Al$_3$Ti$_2$W (P2/m) was studied in r²SCAN, where its average volume per atom equals 15.6 Å^3/atom.

AgNbO3 (P4mm) was studied in PBEsol, where its average volume per atom equals 12.4 Å^3/atom. As measured, AgNbO3 (Pbcm) has a volume of 12.15 Å³/atom (292 K, diffraction).

Within SevenNet-l3i5 (machine-learned potential), AlBPSb (P3m1) (biaxially strained by +1% in the (0001) plane) is found to have an average volume per atom of 19.9 Å^3/atom.

Au$_2$Se (P$\bar{3}$m1) was studied in r²SCAN, where its average volume per atom equals 20.1 Å^3/atom.

Within PBEsol, AuCuI$_4$RbTl (C2) (+0.5% strain applied along the [100] axis) is found to have an average volume per atom of 37.2 Å^3/atom.

Within PBEsol, CSi3 (P-6m2) (+1.5% biaxial strain in the (0001) plane) is found to have an average volume per atom of 14.8 Å^3/atom.

AlAs$_2$Ga$_3$N$_2$ (Cm) was studied in PBEsol, where its average volume per atom equals 16.3 Å^3/atom.

merenskyite (PdTe$_2$) was studied in rev-vdW-DF2, where its average volume per atom equals 25.8 Å^3/atom. Experiment gives PdTe2 (P-3m1) a volume of 23.90 Å³/atom (113 K, diffraction).

Co$_2$Ga$_3$Pt (P4/mmm) was studied in SevenNet-0 (machine-learned potential) (remark: doubtful: it relaxed to a cell whose proportions differ from the given one's by over 8%), where its average volume per atom equals 13.1 Å^3/atom.

Within r²SCAN, palmierite-type Ba$_3$Nb$_2$O$_8$ (biaxially strained by -0.8% in the (0001) plane) is found to have an average volume per atom of 17.2 Å^3/atom. Experiment gives unstrained Ba3Nb2O8 (R-3m) a volume of 17.29 Å³/atom (diffraction).

Within AM05, Br$_6$Na$_2$PTl (R$\bar{3}$) is found to have an average volume per atom of 33.5 Å^3/atom.

Within PBEsol, Ti2TaAlC2 (P63mc) is found to have an average volume per atom of 12.6 Å^3/atom.

Within PBEsol, ordered Sc$_{0.5}$Ga$_{0.5}$N (R$\bar{3}$m) (+2% strain applied along the [0001] axis) is found to have an average volume per atom of 10.4 Å^3/atom.

Within PBEsol, tetragonal BaO$_2$ (I4/mmm) (-1.5% strain applied along the [110] axis) is found to have an average volume per atom of 15.9 Å^3/atom. In the lab, unstrained BaO2 (I4/mmm) shows a volume of 16.52 Å³/atom (diffraction).

BiCa$_2$Rb$_2$Sb (P4mm) was studied in PBEsol, where its average volume per atom equals 40.6 Å^3/atom.

Within PBEsol, CdPd$_4$SnZn$_2$ (P4/mmm) is found to have an average volume per atom of 15.4 Å^3/atom.

CrRh (P4/mmm) was studied in HSE12, where its average volume per atom equals 12.3 Å^3/atom.

Hf2TiS3Se3 (P3m1) was studied in rVV10, where its average volume per atom equals 23.2 Å^3/atom.

Al$_4$AsNP$_2$ (P$\bar{4}$m2) was studied in LAK, where its average volume per atom equals 18.2 Å^3/atom.

ZrTiPt2Si2 (P-4m2) (-3% biaxial strain in the (001) plane) was studied in LDA, where its average volume per atom equals 16.9 Å^3/atom.

N$_2$Ti$_2$VW (P4mm) was studied in HSE06, where its average volume per atom equals 11.9 Å^3/atom.

IrMgRuTa (F$\bar{4}$3m) was studied in TPSS, where its average volume per atom equals 15.2 Å^3/atom.

In3GaSb4 (P-4m2) was studied in LDA, where its average volume per atom equals 32.2 Å^3/atom.

CsF$_6$Rb$_2$Sb (R3) was studied in optB86b-vdW, where its average volume per atom equals 21.5 Å^3/atom.